Computed values

magnesium orthosilicate (Cmc2_1, No. 36), at 20 gigapascals
functional: PET-MAD-S 1.6 (machine-learned potential)
atomic volume: 8 Å3/atom
experiment: Mg2SiO4 (Pnma) at ambient pressure: volume = 10.37 Å³/atom (295 K, diffraction)

Rb2PdH6 (Fm-3m), +0.8% uniaxial strain along [110]
functional: DFT (LDA)
atomic volume: 16 Å3/atom

Cd3ZnS3Te (Pm), -0.5% biaxial strain in the (010) plane
functional: Stillinger-Weber (force field)
atomic volume: 26 Å3/atom

IrB4 (R-3m)
functional: HISS+SOC
atomic volume: 8 Å3/atom

ordered Ta0.5Nb0.5PtS3Se (Cm, No. 8), -4.5% isotropic strain within the (001) plane
functional: HSE06+D3(BJ)
atomic volume: 17 Å3/atom

cristobalite-type boron phosphate (I-4, No. 82), at 12 gigapascals
functional: vdW-DF3-opt1
atomic volume: 9 Å3/atom
experiment: BPO4 (I-4) at ambient pressure: volume = 10.38 Å³/atom (diffraction)

Na2Pd3O4 (Immm, No. 71)
functional: HISS
atomic volume: 12 Å3/atom

silicon tetrafluoride (I-43m, No. 217), at 2 gigapascals
functional: r2SCAN+D3(BJ)
atomic volume: 13 Å3/atom
experiment: SiF4 (I-43m) at ambient pressure: volume = 15.83 Å³/atom (diffraction)

B2AsN (P-4m2, No. 115), +1.5% isotropic strain within the (001) plane
functional: r2SCAN+D3(BJ)-ATM
atomic volume: 10 Å3/atom

hcp argon (P6_3/mmc, No. 194), at 8 gigapascals
functional: rVV10
atomic volume: 23 Å3/atom

rhombohedral perovskite LaCuO3
functional: SevenNet-l3i5 (machine-learned potential)
atomic volume: 12 Å3/atom
experiment: volume = 11.54 Å³/atom (diffraction)

SrCaAuAl (Amm2, No. 38)
functional: DFT (r2SCAN)
atomic volume: 29 Å3/atom

La2TeSeS (P2/m, No. 10)
functional: HSE06+D3(BJ)
atomic volume: 32 Å3/atom

ordered AgGa0.5In0.5S2 (I-4, No. 82)
functional: DFT (LDA)
atomic volume: 22 Å3/atom

PbNbNO2 (I4cm, No. 108)
functional: HISS
atomic volume: 14 Å3/atom

ordered InP0.5Sb0.5 (Pmc2_1, No. 26)
functional: hybrid DFT (HSE06)
atomic volume: 30 Å3/atom

Sc2InN3 (I4/mmm), +0.75% biaxial strain in the (001) plane
functional: DFT-PBEsol
atomic volume: 12 Å3/atom

RuPdO4 (Cmmm, No. 65)
functional: MS0
atomic volume: 11 Å3/atom

silica (C222_1, No. 20)
functional: DFT-PBEsol
atomic volume: 15 Å3/atom
experiment: volume = 15.08 Å³/atom (diffraction)

cubic gallium antimonide
functional: mBEEF
atomic volume: 29 Å3/atom

ordered K2NaAs0.5P0.5 (P-6m2, No. 187)
functional: DFT-PBEsol
atomic volume: 31 Å3/atom

scandium dioxide (P-1, No. 2)
functional: MACE-MPA-0 (machine-learned potential)
atomic volume: 11 Å3/atom

PtPdIn (C2/m)
functional: r2SCAN+SOC
atomic volume: 17 Å3/atom

TiPdGe (P-62m, No. 189)
functional: N12
atomic volume: 15 Å3/atom
experiment: volume = 15.52 Å³/atom (293 K, diffraction)